Relaxed structures from a DFT study of Na on Si's site in SiO2 (P3221)

They can include metastable forms and reference structures, such as a clean host or a free molecule. Learned potentials proposed many of the starting structures, and made any amorphous part.

A periodic cell (1 Na, 48 O and 23 Si atoms, charge +2, atomic moments summing to 0.9 μB), relaxed in r2SCAN with forces of up to 0.77 eV/Å left:
72
Lattice="-4.9196 -8.521 0 -9.8392 0 0 0 0 -10.8317" pbc="T T T"
Si -8.506 -6.288 -10.739
O -9.602 -2.134 -10.387
O -12.039 -5.89 -10.219
O -7.109 -2.9 -10.13
O -4.753 -1.674 -10.084
O -7.152 -5.898 -9.99
Si -8.629 -3.326 -9.95
O -9.632 -6.823 -9.758
O -4.676 -6.601 -9.79
O -2.277 -2.441 -9.624
Si -11.105 -6.588 -9.11
Si -6.025 -6.456 -8.951
Si -3.721 -2.178 -8.948
O -11.571 -8.069 -8.64
O -9.01 -3.953 -8.551
O -6.517 -7.903 -8.435
O -4.229 -3.548 -8.291
O -13.226 -8.186 -7.978
O -10.916 -5.599 -7.823
O -3.583 -1.022 -7.812
O -5.855 -5.483 -7.678
O -8.474 -0.807 -7.584
Si -9.985 -4.368 -7.31
Si -7.41 -8.492 -7.232
Si -5.093 -4.183 -7.084
O -10.867 -3.13 -6.776
Na -10.426 -8.155 -6.705
O -8.314 -7.323 -6.555
O -6.148 -3.152 -6.476
O -9.046 -4.85 -6.089
O -1.548 -0.636 -6.118
O -4.033 -4.604 -5.904
O -7.04 -0.7 -5.732
Si -10.96 -2.081 -5.542
Si -8.511 -6.193 -5.404
Si -6.354 -2.028 -5.302
O -9.597 -1.979 -4.731
O -4.812 -1.729 -4.734
O -7.129 -5.931 -4.65
Si -3.673 -5.164 -4.474
O -2.284 -2.556 -4.503
O -9.647 -6.773 -4.393
O -11.978 -5.559 -4.291
O -7.126 -2.778 -4.067
O -4.613 -6.37 -4.005
Si -3.654 -2.19 -3.768
Si -10.944 -6.523 -3.469
Si -6.146 -6.404 -3.478
Si -8.578 -2.335 -3.546
O -4.09 -3.853 -3.297
O -11.565 -7.917 -3.005
O -6.547 -7.867 -2.957
O -9.135 -3.65 -2.765
O -3.464 -1.186 -2.515
O -8.552 -1.127 -2.47
O -6.185 -5.287 -2.288
O -10.581 -5.716 -2.096
Si -5.061 -4.211 -1.891
Si -12.531 -8.504 -1.846
Si -2.572 -0.002 -1.826
Si -10.062 -4.278 -1.654
O -5.659 -2.805 -1.463
O -13.416 -7.301 -1.231
O -8.336 -7.282 -1.162
O -11.228 -3.305 -1.139
O -4.061 -4.775 -0.787
O -1.685 -0.681 -0.668
O -6.716 -0.59 -0.64
O -9.019 -4.641 -0.301
Si -3.625 -6.17 -0.085
Si -6.061 -1.956 -0.129
Si -1.32 -2.106 -0.028

A periodic cell (1 Na, 108 O and 53 Si atoms, charge +2, atomic moments summing to 0.8 μB), relaxed in r2SCAN with forces of up to 0.14 eV/Å left:
162
Lattice="7.3794 -4.2605 -10.8317 0 8.521 -10.8317 7.3794 4.2605 10.8317" pbc="T T T"
O 9.546 5.313 -17.174
O 5.801 3.614 -16.928
O 9.207 4.015 -16.589
Si 6.266 2.195 -16.317
O 7.656 2.361 -15.534
O 7.789 6.008 -15.244
Si 6.362 6.246 -14.513
Si 8.591 1.979 -14.288
Si 11.198 6.336 -14.305
O 5.964 4.83 -13.849
O 10.547 4.949 -13.794
O 8.085 0.615 -13.629
O 6.454 7.39 -13.377
O 8.651 3.191 -13.227
O 11.374 7.337 -13.063
Si 4.908 4.309 -12.747
Si 7.047 0.011 -12.559
Si 9.623 4.319 -12.608
O 4.029 5.578 -12.265
O 6.111 1.191 -11.981
O 8.714 5.463 -11.933
O 10.595 3.681 -11.485
O 7.902 -0.613 -11.352
O 5.646 3.714 -11.44
O 3.181 7.891 -11.378
O 8.099 7.946 -11.381
O 13.22 8.02 -11.402
Si 3.782 6.467 -10.944
Si 13.522 6.539 -10.862
Si 8.606 -1.931 -10.774
Si 6.149 2.314 -10.816
Si 11.093 2.299 -10.825
Si 8.626 6.564 -10.753
O 7.631 2.527 -10.224
O 5.108 6.742 -10.086
O 10.071 6.811 -10.093
O 2.736 5.589 -10.039
O 10.08 1.768 -9.69
O 12.534 6.052 -9.703
O 7.677 -2.561 -9.613
O 5.175 1.838 -9.616
O 7.611 6.06 -9.594
Si 8.614 1.995 -9.057
Si 6.204 -2.305 -9.002
Si 11.094 6.238 -8.988
Si 6.157 6.286 -8.951
Si 3.741 2.022 -8.926
O 3.255 9.112 -8.782
O 8.047 0.608 -8.469
O 8.119 9.166 -8.49
O 10.59 4.816 -8.424
O 12.993 9.09 -8.43
O 5.651 4.933 -8.257
O 8.703 3.073 -7.856
O 6.297 -1.248 -7.784
O 11.213 7.279 -7.762
O 6.214 7.477 -7.821
O 3.816 3.114 -7.745
Si 7.301 8.556 -7.259
Si 7.299 -0.112 -7.24
Si 9.67 4.204 -7.238
Si 12.152 8.465 -7.199
Si 4.841 4.172 -7.094
Na 4.374 8.838 -6.897
O 13.833 5.413 -6.715
O 8.756 5.363 -6.587
O 11.165 1.057 -6.514
O 11.216 9.582 -6.512
O 6.385 9.684 -6.522
O 6.435 0.914 -6.364
O 8.456 -0.789 -6.331
O 2.85 7.396 -6.255
O 3.98 5.22 -6.231
O 8.28 7.917 -6.171
O 3.268 -0.677 -6.06
O 5.882 3.466 -6.111
O 0.86 3.607 -6.067
O 10.636 3.593 -6.097
Si 8.688 6.521 -5.474
Si 3.807 -2.04 -5.39
Si 8.943 -1.953 -5.366
Si 1.359 2.236 -5.368
Si 11.185 2.247 -5.406
Si 6.349 2.146 -5.33
Si 3.666 6.371 -5.186
O 12.691 2.464 -4.867
O 5.278 -1.813 -4.78
O 2.844 2.433 -4.776
O 7.795 2.465 -4.706
O 10.095 6.752 -4.75
O 5.048 7.03 -4.616
O 10.217 -1.45 -4.531
O 12.557 5.912 -4.423
O 7.55 6.135 -4.392
O 5.204 10.269 -4.263
O 5.308 1.764 -4.156
O 10.185 10.299 -4.194
O 10.272 1.856 -4.133
O 2.716 5.959 -3.986
Si 11.182 6.265 -3.668
Si 3.824 1.988 -3.568
Si 13.617 2.026 -3.617
Si 6.175 6.369 -3.614
Si 8.797 2.054 -3.515
Si 8.755 10.567 -3.527
O 5.59 4.972 -3.086
O 13.114 0.624 -2.981
O 3.308 0.621 -2.885
O 8.334 0.66 -2.858
O 10.668 4.93 -2.931
O 8.254 9.188 -2.807
O 11.347 7.442 -2.573
O 13.532 3.146 -2.453
O 3.827 3.147 -2.439
O 8.764 3.223 -2.388
O 8.76 11.706 -2.392
O 6.46 7.32 -2.313
Si 4.752 4.326 -1.857
Si 7.288 0.03 -1.805
Si 9.717 4.364 -1.771
Si 7.197 8.619 -1.757
Si 2.326 0.059 -1.735
Si 12.241 0.083 -1.737
O 6.307 1.181 -1.232
O 11.285 1.237 -1.152
O 3.842 5.446 -1.153
O 8.807 5.612 -1.197
O 6.133 9.695 -1.24
O 1.431 1.24 -1.115
O 5.809 3.743 -0.781
O 10.605 3.748 -0.569
O 8.152 8.172 -0.326
Si 6.261 2.348 -0.117
Si 11.165 2.346 0.022
Si 8.66 6.529 0.101
O 7.67 10.699 0.521
O 7.689 2.571 0.595
O 12.615 2.567 0.685
O 2.658 2.798 0.669
O 5.156 6.824 0.694
O 10.062 6.841 0.792
Si 8.588 9.456 0.918
O 5.17 1.923 1.01
O 10.145 1.805 1.15
O 7.569 5.985 1.123
Si 3.721 2.135 1.666
Si 8.678 2.043 1.758
Si 6.123 6.219 1.831
O 8.225 8.794 2.308
O 5.578 4.819 2.409
O 10.584 4.883 2.483
O 8.729 3.103 2.978
O 3.872 2.961 3.059
O 6.271 7.264 3.052
Si 7.282 8.404 3.588
Si 4.741 4.208 3.653
Si 9.679 4.221 3.653
O 8.735 5.334 4.337
O 5.754 3.65 4.788
Si 6.277 2.298 5.48
O 7.71 2.492 6.158
O 7.748 6.098 6.679

A periodic cell (1 Na, 48 O and 23 Si atoms, charge -1), relaxed in r2SCAN with forces of up to 0.16 eV/Å left:
72
Lattice="-4.9196 -8.521 0 -9.8392 0 0 0 0 -10.8317" pbc="T T T"
Si -6.097 -1.92 -10.794
Si -1.075 -1.845 -10.617
O -7.092 -6.077 -10.261
O -11.896 -5.754 -10.259
O -4.692 -1.783 -10.023
O -7.192 -2.554 -9.797
O -9.546 -6.861 -9.679
O -4.573 -6.461 -9.655
O -9.607 -1.497 -9.676
O -2.195 -2.464 -9.643
Si -11.085 -6.659 -9.107
Si -6.071 -6.337 -9.069
Si -8.482 -2.406 -8.89
Si -3.618 -2.242 -8.917
O -11.864 -7.97 -8.846
O -9.17 -3.824 -8.559
O -6.451 -7.733 -8.327
O -4.014 -3.597 -8.143
O -6.11 -5.144 -7.976
O -3.454 -1.038 -7.856
O -10.895 -5.631 -7.818
Na -13.661 -8.09 -7.671
O -8.088 -1.765 -7.387
Si -9.99 -4.43 -7.287
Si -7.388 -8.464 -7.218
Si -4.868 -4.52 -7.116
O -6.636 -1.642 -7.124
O -10.836 -3.224 -6.61
O -4.008 -5.755 -6.544
O -8.321 -7.435 -6.422
O -8.919 -4.907 -6.167
O -1.394 -0.66 -6.247
O -5.462 -3.624 -5.92
Si -6.221 -2.221 -5.597
O -13.062 -8.126 -5.546
Si -1.295 -2.095 -5.501
Si -8.415 -6.21 -5.374
Si -13.26 -6.623 -5.238
O -2.723 -2.438 -4.852
O -6.951 -5.978 -4.757
O -11.904 -5.82 -4.76
O -7.502 -2.484 -4.705
O -5.113 -1.417 -4.696
O -10.057 -1.973 -4.328
O -9.426 -6.547 -4.166
O -4.481 -6.387 -4.006
Si -3.897 -2.085 -3.815
Si -10.9 -6.227 -3.575
Si -8.622 -2.123 -3.624
Si -5.993 -6.388 -3.518
O -4.347 -3.463 -3.111
O -6.467 -7.811 -2.906
O -11.367 -7.537 -2.768
O -8.704 -3.447 -2.694
O -8.316 -0.881 -2.651
O -10.843 -4.971 -2.551
O -3.381 -1.102 -2.634
O -6.112 -5.287 -2.34
Si -7.45 -8.506 -1.833
Si -12.363 -8.346 -1.805
Si -5.092 -4.141 -1.848
Si -9.802 -4.081 -1.707
O -8.483 -7.441 -1.202
O -13.366 -7.322 -1.061
O -5.957 -3.003 -1.139
O -10.573 -2.901 -0.938
O -4.036 -4.754 -0.79
O -6.543 -0.565 -0.69
O -9.058 -4.955 -0.606
O -1.656 -0.557 -0.579
Si -8.574 -6.352 -0.008
Si -3.517 -6.084 -0.015

A periodic cell (1 Na, 108 O and 53 Si atoms, charge -1), relaxed in r2SCAN with forces of up to 0.15 eV/Å left:
162
Lattice="7.3794 -4.2605 -10.8317 0 8.521 -10.8317 7.3794 4.2605 10.8317" pbc="T T T"
Na 8.841 4.712 -18.534
O 5.683 3.643 -16.971
O 9.064 4.675 -16.381
Si 8.87 6.164 -16.001
O 7.226 2.426 -15.279
O 7.722 6.392 -14.86
Si 8.54 2.027 -14.463
Si 6.219 6.386 -14.37
Si 11.249 6.287 -14.318
O 5.786 4.946 -13.776
O 8.263 0.61 -13.719
O 10.734 4.912 -13.649
O 8.825 3.128 -13.326
O 6.109 7.5 -13.191
O 11.441 7.327 -13.09
Si 7.21 0.013 -12.654
Si 4.87 4.238 -12.658
Si 9.688 4.276 -12.609
O 6.289 1.195 -12.056
O 3.841 5.306 -12.037
O 8.694 5.398 -12.003
O 3.247 7.782 -11.584
O 7.991 -0.666 -11.432
O 10.513 3.649 -11.363
O 5.784 3.667 -11.447
O 8.073 7.884 -11.434
O 13.234 8.038 -11.277
Si 3.775 6.447 -10.888
Si 8.74 -1.938 -10.782
Si 6.212 2.239 -10.827
Si 8.624 6.498 -10.822
Si 11.058 2.264 -10.749
Si 13.704 6.631 -10.627
O 5.224 6.675 -10.228
O 10.097 6.718 -10.193
O 7.627 2.379 -10.075
O 5.123 1.727 -9.752
O 2.777 5.852 -9.758
O 7.753 -2.476 -9.582
O 7.663 5.976 -9.629
O 12.584 6.073 -9.605
O 10.111 1.759 -9.549
Si 3.672 1.977 -9.104
Si 6.246 -2.229 -9.045
Si 6.186 6.227 -9.018
Si 11.103 6.289 -9.004
O 3.169 9.091 -8.996
Si 8.653 1.969 -8.895
Si 1.438 6.019 -8.926
O 8.001 9.215 -8.579
O 13.103 9.16 -8.405
O 5.659 4.87 -8.334
O 10.619 4.93 -8.288
O 8.208 0.608 -8.169
O 6.258 -1.109 -7.89
O 3.765 3.097 -7.945
O 6.259 7.374 -7.883
O 11.135 7.472 -7.9
O 8.719 3.169 -7.817
O 1.728 6.704 -7.419
Si 7.189 8.571 -7.339
Si 12.12 8.573 -7.259
Si 4.89 4.002 -7.217
Si 7.439 -0.328 -7.098
Si 9.69 4.261 -7.141
O 3.126 7.058 -7.098
O 13.775 5.439 -6.683
O 11.119 1.046 -6.594
O 6.279 9.662 -6.59
O 11.222 9.727 -6.591
O 5.967 3.057 -6.49
O 8.433 -1.392 -6.448
O 8.795 5.395 -6.431
O 8.265 7.98 -6.283
O 3.262 -0.569 -6.077
O 0.768 3.617 -6.062
O 4.176 4.898 -6.1
O 6.704 0.576 -5.991
O 10.631 3.555 -6.037
Si 3.565 6.327 -5.65
Si 13.427 6.475 -5.49
Si 3.779 -1.948 -5.413
Si 1.322 2.246 -5.418
Si 11.144 2.155 -5.422
Si 8.518 6.634 -5.436
Si 6.402 2.018 -5.348
O 4.752 7.127 -4.875
O 5.226 -1.746 -4.756
O 12.634 2.34 -4.831
O 2.802 2.469 -4.833
O 7.756 2.557 -4.652
O 12.157 5.895 -4.687
O 2.388 6.033 -4.621
O 10.208 -1.623 -4.541
O 7.224 6.291 -4.543
O 9.764 6.899 -4.461
O 10.142 10.346 -4.255
O 10.193 1.692 -4.198
O 5.266 1.841 -4.223
O 5.3 10.278 -4.199
Si 5.846 6.613 -3.777
Si 13.636 1.99 -3.616
Si 3.79 2.053 -3.623
Si 10.99 6.247 -3.646
Si 8.674 10.605 -3.64
Si 8.747 1.934 -3.534
O 5.365 5.228 -3.104
O 10.546 4.86 -2.958
O 8.153 9.24 -2.959
O 8.17 0.553 -2.948
O 3.279 0.685 -2.949
O 13.211 0.64 -2.848
O 13.622 3.214 -2.564
O 6.081 7.703 -2.594
O 3.811 3.21 -2.5
O 11.436 7.288 -2.505
O 8.708 11.767 -2.52
O 8.825 2.993 -2.324
Si 4.69 4.413 -1.884
Si 2.332 0.037 -1.811
Si 7.179 0.036 -1.773
Si 9.681 4.225 -1.757
Si 7.171 8.632 -1.833
Si 12.291 0.027 -1.673
O 6.368 1.295 -1.194
O 8.675 5.321 -1.153
O 1.455 1.169 -1.082
O 11.264 1.152 -1.128
O 3.716 5.417 -1.087
O 6.476 9.828 -1.003
O 5.833 3.837 -0.892
O 8.029 7.796 -0.757
O 10.676 3.692 -0.604
Si 6.286 2.489 -0.111
Si 11.167 2.288 0.014
Si 8.569 6.473 -0.029
O 12.642 2.517 0.615
O 7.753 2.722 0.552
O 2.783 2.838 0.578
O 10.033 6.754 0.587
O 5.16 6.773 0.674
O 5.269 2.084 1.04
O 7.71 11.117 1.046
O 10.141 1.796 1.164
O 7.594 6 1.168
Si 3.749 1.992 1.643
Si 8.649 2.075 1.732
Si 6.138 6.213 1.831
O 8.124 8.874 2.304
O 5.604 4.824 2.429
O 10.535 4.859 2.386
O 3.817 2.962 2.98
O 8.731 3.081 2.996
O 6.21 7.295 3.036
Si 4.68 4.154 3.59
Si 9.657 4.252 3.601
Si 7.212 8.435 3.579
O 8.715 5.389 4.247
O 5.659 3.635 4.776
Si 6.218 2.263 5.402
O 7.701 2.534 5.985
O 7.739 6.033 6.619

A periodic cell (1 Na, 48 O and 23 Si atoms, charge +1), relaxed in r2SCAN with forces of up to 0.27 eV/Å left:
72
Lattice="-4.9196 -8.521 0 -9.8392 0 0 0 0 -10.8317" pbc="T T T"
Si -8.878 -6.487 -10.761
Si -3.671 -6.218 -10.814
Si -10.854 -1.791 -10.565
O -7.467 -5.987 -10.161
O -4.596 -1.822 -10.144
O -12.18 -6.049 -9.922
O -7.109 -2.562 -9.894
O -4.896 -6.555 -9.803
O -2.099 -2.414 -9.551
O -9.519 -1.45 -9.628
O -9.842 -7.038 -9.542
Si -6.324 -6.269 -9.103
Si -3.584 -2.215 -8.952
Si -8.367 -2.417 -8.943
Si -11.194 -6.541 -8.757
O -9.064 -3.818 -8.572
O -6.667 -7.625 -8.278
O -4.031 -3.577 -8.227
O -6.201 -5.031 -8.074
O -12.227 -7.601 -7.936
Na -14.326 -8.355 -7.839
O -3.523 -1.044 -7.836
O -10.847 -5.449 -7.647
O -7.987 -1.708 -7.458
Si -7.509 -8.449 -7.159
Si -4.933 -4.463 -7.244
Si -9.811 -4.299 -7.212
O -6.545 -1.718 -7.123
O -4.048 -5.74 -6.782
O -10.622 -3.085 -6.545
O -12.294 -7.725 -6.446
O -8.476 -7.513 -6.287
O -1.348 -0.567 -6.292
O -8.732 -4.886 -6.175
O -5.415 -3.692 -5.919
Si -13.163 -6.524 -5.588
Si -6.191 -2.313 -5.566
Si -1.221 -1.979 -5.466
Si -8.403 -6.211 -5.318
O -2.687 -2.289 -4.915
O -6.896 -6.11 -4.772
O -12.013 -5.768 -4.773
O -7.546 -2.526 -4.758
O -5.14 -1.506 -4.609
O -4.453 -7.042 -4.519
O -10.017 -1.874 -4.256
O -9.481 -6.362 -4.13
Si -3.825 -2.081 -3.798
Si -5.825 -6.65 -3.69
Si -10.977 -6.101 -3.57
Si -8.591 -2.215 -3.574
O -4.095 -3.53 -3.149
O -6.456 -7.895 -2.88
O -11.417 -7.418 -2.758
O -11.017 -4.769 -2.657
O -8.163 -0.939 -2.702
O -5.617 -5.507 -2.578
O -8.709 -3.531 -2.63
O -3.375 -1.132 -2.571
Si -4.862 -4.245 -1.934
Si -12.298 -8.377 -1.812
Si -2.534 -0.007 -1.768
Si -9.915 -4.089 -1.693
O -5.854 -3.165 -1.25
O -8.565 -7.556 -1.098
O -13.361 -7.462 -1.001
O -10.492 -2.836 -0.884
O -3.892 -4.824 -0.765
O -6.436 -0.625 -0.745
O -9.519 -5.19 -0.607
O -1.622 -0.512 -0.508
Si -5.984 -2.035 -0.105

A periodic cell (1 Na, 108 O and 53 Si atoms, charge +1), relaxed in r2SCAN with forces of up to 0.14 eV/Å left:
162
Lattice="7.3794 -4.2605 -10.8317 0 8.521 -10.8317 7.3794 4.2605 10.8317" pbc="T T T"
Na 7.858 4.302 -18.609
O 9.839 5.244 -17.338
O 5.815 3.65 -17.121
O 7.831 5.912 -15.499
O 7.297 2.505 -15.358
Si 6.43 6.19 -14.684
Si 8.568 2.022 -14.506
Si 11.274 6.3 -14.329
O 5.938 4.822 -13.976
O 8.285 0.588 -13.821
O 10.66 4.917 -13.778
O 6.518 7.292 -13.505
O 8.847 3.101 -13.353
O 11.442 7.31 -13.09
Si 4.945 4.299 -12.808
Si 7.3 0.038 -12.662
Si 9.713 4.254 -12.645
O 4.006 5.498 -12.256
O 6.395 1.248 -12.104
O 8.714 5.346 -12.003
O 10.623 3.629 -11.466
O 5.765 3.727 -11.539
O 8.13 7.831 -11.454
O 3.205 7.873 -11.461
O 8.146 -0.567 -11.426
O 13.249 8.041 -11.294
Si 3.828 6.467 -10.979
Si 6.253 2.328 -10.906
Si 8.635 -1.973 -10.827
Si 11.072 2.248 -10.764
Si 8.648 6.447 -10.815
Si 13.729 6.625 -10.656
O 7.669 2.613 -10.188
O 10.127 6.65 -10.205
O 5.228 6.728 -10.236
O 2.808 5.776 -9.912
O 7.547 -2.542 -9.759
O 5.202 1.752 -9.818
O 7.656 5.975 -9.625
O 12.623 6.052 -9.627
O 10.095 1.844 -9.547
Si 3.734 1.935 -9.174
Si 6.102 -2.208 -9.12
Si 8.612 2.119 -8.976
Si 1.526 5.968 -8.996
Si 6.18 6.242 -9.023
Si 11.131 6.213 -9.026
O 13.002 9.165 -8.473
O 7.968 0.769 -8.383
O 5.607 4.891 -8.364
O 8.095 9.088 -8.436
O 10.666 4.85 -8.311
O 3.789 3.036 -7.995
O 2.498 9.594 -7.989
O 6.275 -1.174 -7.905
O 6.195 7.385 -7.876
O 11.138 7.372 -7.893
O 8.704 3.204 -7.793
O 1.879 6.765 -7.536
Si 4.884 3.963 -7.267
Si 12.073 8.524 -7.3
Si 7.124 8.554 -7.264
Si 7.334 -0.157 -7.241
O 3.292 7.016 -7.154
Si 9.684 4.302 -7.14
O 13.867 5.446 -6.706
O 6.227 9.756 -6.655
O 8.567 -0.973 -6.597
O 11.159 9.619 -6.586
O 11.268 1.218 -6.533
O 5.997 3.088 -6.527
O 8.783 5.486 -6.525
O 3.296 -0.635 -6.177
O 6.553 0.603 -6.078
O 0.799 3.566 -6.077
O 4.114 4.78 -6.116
O 8.023 7.973 -6.065
O 10.589 3.665 -5.96
Si 3.66 6.249 -5.672
Si 9.084 -2.068 -5.568
Si 3.816 -1.987 -5.469
Si 1.333 2.167 -5.474
Si 13.478 6.49 -5.539
Si 6.384 2.044 -5.382
Si 8.478 6.588 -5.388
Si 11.184 2.305 -5.341
O 5.328 -1.841 -4.93
O 2.823 2.341 -4.903
O 7.801 2.489 -4.766
O 4.869 6.929 -4.819
O 12.661 2.52 -4.731
O 12.201 5.974 -4.732
O 2.398 6.158 -4.712
O 10.241 -1.571 -4.574
O 9.792 6.918 -4.533
O 7.313 6.054 -4.409
O 10.23 1.76 -4.151
O 5.299 1.909 -4.2
O 5.305 10.295 -4.232
O 10.234 10.375 -4.244
Si 3.788 2.028 -3.655
Si 11.011 6.3 -3.698
Si 5.943 6.456 -3.662
Si 8.749 2.002 -3.557
Si 13.681 1.992 -3.592
Si 8.751 10.574 -3.643
O 10.587 4.918 -2.991
O 8.238 9.213 -2.956
O 3.355 0.647 -2.935
O 13.195 0.621 -2.896
O 8.2 0.661 -2.873
O 5.462 5.129 -2.87
O 3.672 3.227 -2.583
O 11.423 7.376 -2.581
O 6.172 7.653 -2.584
O 13.759 3.134 -2.45
O 8.767 11.734 -2.513
O 8.719 3.145 -2.435
Si 7.23 -0.064 -1.809
Si 2.354 0.042 -1.824
Si 4.602 4.279 -1.792
Si 9.632 4.315 -1.841
Si 7.226 8.636 -1.841
Si 12.3 0.026 -1.692
O 1.444 1.204 -1.17
O 11.274 1.161 -1.176
O 8.644 5.428 -1.242
O 6.155 0.934 -1.105
O 6.504 9.854 -1.057
O 3.649 5.314 -1.014
O 5.487 3.456 -0.709
O 10.566 3.703 -0.679
O 8.075 7.889 -0.694
Si 11.04 2.301 -0.061
Si 8.62 6.521 -0.059
Si 5.982 2.097 0.025
O 10.11 6.724 0.511
O 12.459 2.616 0.637
O 5.192 6.708 0.632
O 7.42 2.433 0.684
O 2.625 2.548 0.802
O 9.972 1.747 1.009
O 7.665 6.021 1.143
O 7.735 11.103 1.071
O 4.947 1.624 1.226
Si 8.55 1.964 1.738
Si 6.209 6.237 1.792
Si 3.587 2.087 2.005
O 10.59 4.812 2.306
O 8.243 8.847 2.316
O 5.728 4.853 2.458
O 8.723 3.066 2.906
O 6.245 7.341 2.978
O 3.893 3.172 3.121
Si 9.684 4.209 3.509
Si 7.28 8.422 3.561
Si 4.841 4.333 3.697
O 8.733 5.335 4.168
O 5.774 3.733 4.867
Si 6.27 2.294 5.407
O 7.764 2.47 5.981
O 7.739 5.972 6.564

A periodic cell (1 Na, 48 O and 23 Si atoms, charge +1), relaxed in r2SCAN with forces of up to 0.24 eV/Å left:
72
Lattice="-4.9196 -8.521 0 -9.8392 0 0 0 0 -10.8317" pbc="T T T"
Si -8.957 -6.562 -10.668
Si -1.103 -1.886 -10.665
O -5.106 -6.461 -10.358
O -4.585 -1.835 -10.134
O -9.585 -1.43 -9.863
O -10.237 -7.036 -9.737
O -7.683 -6.469 -9.703
O -12.498 -5.692 -9.72
O -7.122 -2.34 -9.735
O -2.108 -2.48 -9.539
Si -6.181 -6.374 -9.167
Si -8.49 -2.209 -8.939
Si -3.543 -2.088 -8.933
Si -11.404 -6.392 -8.782
O -9.133 -3.644 -8.555
O -5.987 -4.991 -8.347
O -6.066 -7.633 -8.132
O -3.354 -0.724 -8.05
O -12.289 -7.542 -7.912
O -4.081 -3.205 -7.917
O -10.759 -5.454 -7.661
O -8.19 -1.511 -7.42
Si -4.976 -4.361 -7.261
Si -7.214 -8.315 -7.226
Si -9.863 -4.185 -7.224
O -6.755 -1.63 -7.078
Na -10.201 -8.385 -6.745
O -3.993 -5.51 -6.723
O -8.242 -7.217 -6.594
O -10.786 -3.062 -6.544
O -12.256 -7.512 -6.426
O -8.768 -4.676 -6.137
O -5.801 -3.79 -5.991
O -1.563 -0.584 -6.033
Si -13.285 -6.459 -5.57
Si -6.4 -2.351 -5.598
Si -8.419 -6.082 -5.437
Si -1.378 -2.051 -5.372
O -5.177 -1.471 -4.925
O -2.802 -2.518 -4.79
O -4.648 -7.051 -4.633
O -7.052 -5.982 -4.631
O -12.216 -5.782 -4.569
O -7.633 -2.376 -4.618
O -9.667 -6.563 -4.527
O -10.172 -2.012 -4.157
Si -4.039 -2.071 -3.869
Si -5.947 -6.688 -3.692
Si -10.997 -6.295 -3.632
Si -8.734 -2.188 -3.462
O -4.67 -3.381 -3.19
O -11.385 -7.715 -2.973
O -6.609 -7.956 -2.948
O -3.62 -1.075 -2.677
O -8.702 -3.532 -2.554
O -8.441 -0.886 -2.556
O -5.627 -5.662 -2.499
O -10.771 -5.146 -2.538
Si -4.98 -4.314 -1.922
Si -12.239 -8.486 -1.84
Si -2.699 -0.04 -1.83
Si -9.841 -4.208 -1.616
O -8.644 -7.524 -1.105
O -3.681 -4.804 -1.077
O -6.331 -0.904 -0.99
O -12.93 -7.404 -0.873
O -5.937 -3.515 -0.892
O -10.672 -3.011 -0.944
O -1.811 -0.668 -0.625
O -9.234 -5.091 -0.424
Si -3.64 -6.105 -0.111
Si -5.995 -2.147 -0.031

A periodic cell (48 O and 24 Si atoms), relaxed in DD-RSH-CAM with forces of up to 0.17 eV/Å left:
72
Lattice="-4.9196 -8.521 0 -9.8392 0 0 0 0 -10.8317" pbc="T T T"
O -12.083 -6.025 -10.151
O -7.148 -6.025 -10.161
O -9.59 -1.785 -10.171
O -4.687 -1.778 -10.162
O -9.616 -6.681 -9.724
O -4.697 -6.75 -9.737
O -7.138 -2.493 -9.734
O -2.219 -2.437 -9.714
Si -6.099 -6.461 -9.045
Si -11.028 -6.447 -9.035
Si -8.548 -2.22 -9.047
Si -3.637 -2.192 -9.037
O -11.487 -7.791 -8.32
O -6.587 -7.784 -8.313
O -9.036 -3.544 -8.319
O -4.098 -3.525 -8.306
O -5.962 -5.293 -7.976
O -8.413 -1.054 -7.972
O -3.535 -1.022 -7.963
O -10.915 -5.289 -7.947
Si -12.419 -8.499 -7.242
Si -7.535 -8.47 -7.235
Si -9.985 -4.216 -7.231
Si -5.038 -4.234 -7.238
O -13.354 -7.428 -6.534
O -8.462 -7.385 -6.539
O -5.968 -3.164 -6.52
O -10.901 -3.113 -6.543
O -9.099 -4.916 -6.107
O -4.134 -4.946 -6.136
O -6.59 -0.683 -6.142
O -1.719 -0.646 -6.12
Si -8.602 -6.261 -5.42
Si -3.667 -6.291 -5.431
Si -6.126 -2.024 -5.423
Si -1.212 -1.987 -5.43
O -12.114 -6.032 -4.711
O -7.199 -6.003 -4.72
O -4.738 -1.759 -4.688
O -9.652 -1.721 -4.723
O -9.648 -6.735 -4.317
O -4.743 -6.744 -4.349
O -7.204 -2.478 -4.341
O -2.261 -2.463 -4.331
Si -11.056 -6.498 -3.616
Si -6.135 -6.472 -3.632
Si -8.603 -2.215 -3.631
Si -3.658 -2.221 -3.613
O -9.115 -3.566 -2.962
O -11.534 -7.851 -2.931
O -6.618 -7.808 -2.921
O -4.11 -3.575 -2.912
O -10.921 -5.368 -2.501
O -5.972 -5.333 -2.533
O -8.446 -1.107 -2.496
O -3.518 -1.087 -2.509
Si -7.513 -8.519 -1.811
Si -9.99 -4.265 -1.828
Si -5.049 -4.255 -1.82
Si -7.521 -0.009 -1.812
O -8.443 -7.456 -1.079
O -13.354 -7.427 -1.119
O -10.907 -3.193 -1.091
O -5.97 -3.157 -1.132
O -9.022 -4.948 -0.76
O -4.148 -4.95 -0.707
O -6.595 -0.682 -0.704
O -1.643 -0.691 -0.736
Si -8.56 -6.277 -0.015
Si -3.65 -6.29 -0.013
Si -6.099 -2.028 -0.017
Si -1.174 -2.026 -0.011
